Q: What does r²SCAN give for Ta3W2Ni4 (space group I4/mmm, No. 139)?
A: The root-mean-square Fermi velocity is 4.12 10⁵ m/s, the plasma frequency along a is 4.20 eV, the plasma frequency along b is 4.20 eV and the plasma frequency along c is 2.43 eV.

Q: What does r2SCAN+rVV10 (on a learned potential's structures, which DFT didn't relax again where its forces were small, with any size correction from that potential's own relaxations) give for TlInCl2 (space group P4mm, No. 99) (ion: Cl, by: vacancy, directions: 3)?
A: The migration barrier for Cl by vacancies in all three directions is 0.31 eV.

Task: estimate the LDA result for pyrochlore scandium disilicate (space group Fd-3m, No. 227) (compare: structure).
Answer: volume in LDA 8.85 Å³ per atom and formation energy in LDA -3.546 eV per atom
In experiments on Sc2Si2O7 (C2/m), the volume is 11.47 Å³/atom (diffraction).

Q: What does r2SCAN+rVV10 give for Ba4NiSe3 (space group I4/mmm, No. 139)?
A: The volume is 35 Å³/atom.

Q: What does r2SCANh give for LiPrMo2O8 (space group P2/c, No. 13) (remark: 4f moments left out)?
A: The magnetic moment is 0.0 μB/atom.

Task: estimate the r2SCAN+U result for AgMg8Ni15O24 (space group Cm, No. 8) (remark: the magnetic order is undecided).
Answer: magnetic moment 0.0 μB/atom

Task: estimate the r²SCAN result for the (010) face of MgGaAlO4 (space group Imma, No. 74).
Answer: surface energy 1.8 J/m2

Task: estimate the a hydrogen-like model (on r2SCAN's band mass) result for oxygen-site fluorine (F_O) in Mg13Zn4O17 (space group I4/m, No. 87) (remark: a hydrogen-like estimate).
Answer: F's donor level below the conduction-band bottom, by HSE06 0.03 eV and defect's deepest level by HSE06, from the nearer band edge 0.03 eV